crystal, symmetry, case, theory, remark, result, experimental value
CoAuCu2Sn4, P2/m, -, DFT (PBE), -, density of states within about 0.2 eV of the Fermi level 0.485 states/eV per atom, -
TiNb, Cmmm, +2% biaxial strain in the (010) plane, DFT (PBE), -, longest distance from Ti to its first shell of neighbours 2.893 Å; strain normal to the (010) plane -2.336 %, -
cubic perovskite LaGaO3, -, at 2 GPa, HSE06@PBE, -, calculated band gap 5.07 eV, "LaGaO3 (orthorhombic perovskite, Pnma) at ambient pressure: band gap 4.4 eV"
CdAl2CGe, P3m1, on the lattice of ZnAl2CGe, DFT (PBE), -, calculated band gap 0.00 eV, -
AlBN2, R3m, -, PBE0@PBE, -, calculated band gap 5.10 eV, -
zinc-blende GaN, F-43m, -, r2SCAN+D3(BJ), -, volume 11.6 Å³/atom, GaN (P63mc): volume 11.52 Å³/atom (diffraction)
KTaO3, Pnma, -, r2SCAN+rVV10, doubtful: it includes the strain energy of another functional's geometry, formation energy -2.70 eV/atom, "KTaO3 (perovskite, Pm-3m): formation enthalpy -1408 kJ/mol (powder, calorimetry)"
Hf2Ge, I4/mcm, +1.5% biaxial strain in the (100) plane, DFT (r2SCAN), -, volume 19.5 Å³/atom, -